Calculations on B2 YIr (Pm-3m) with RPBE yield a spin magnetic moment μ<sub>S</sub> on the iridium atom of 0.00 Bohr magnetons.

Calculations on Cr<sub>5</sub>Ge<sub>3</sub> (No. 140) with r2SCAN0 yield a spin magnetic moment μ<sub>S</sub> on the chromium atom of 3.71 Bohr magnetons.

Calculations on KH (Fm-3m) with r2SCAN0 yield a calculated lowest direct bandgap of 5.46 eV.

With r2SCAN+D3, we obtain for alpha-hexaboron monoxide a formation energy from the elements of -0.76 eV per atom.

Calculations on AgAuTe4 (P2/c) with rVV10 yield a formation energy from the elements of -0.05 eV per atom.

Calculations on Dy4GaSbS9 (Aea2) with LDA yield a formation energy from the elements of -1.65 eV per atom.

With OFR2, we obtain for beta-lead difluoride a bulk elastic modulus of 79 GPa. As measured, PbF2 (Fm-3m) has a bulk modulus of 60.7 GPa (β).

With r²SCAN, we obtain for Lu5Si3 (P63/mcm) a unit-cell parameter a of 8.183 Å and a lattice parameter c of 6.127 Å. Experiment gives Lu5Si3 (P63/mcm) a = 8.21 Å.

Calculations on HfRh3 (Pm-3m) with vdW-DF-cx yield a unit-cell parameter a of 3.898 Å. Measurements on HfRh3 (Pm-3m) find a = 3.912 Å (experimental value quoted from earlier work).

Calculations on Cr<sub>2</sub>GaC (chromium gallium carbide) (No. 194) with SCAN yield a spin magnetic moment μ<sub>S</sub> on the chromium atom of 1.81 Bohr magnetons.

With r²SCAN, we obtain for Mg<sub>10</sub>Si<sub>3</sub>O<sub>14</sub>(OH)<sub>4</sub> (No. 34) a V/N of 8.9 Å3/atom. Measurements on it find a volume of 8.94 Å³/atom (diffraction).

With HSEsol, we obtain for tetragonal trizinc diphosphide a formation energy from the elements of -0.26 eV per atom. As measured, it has a formation enthalpy of -159.1 kJ/mol (298 K).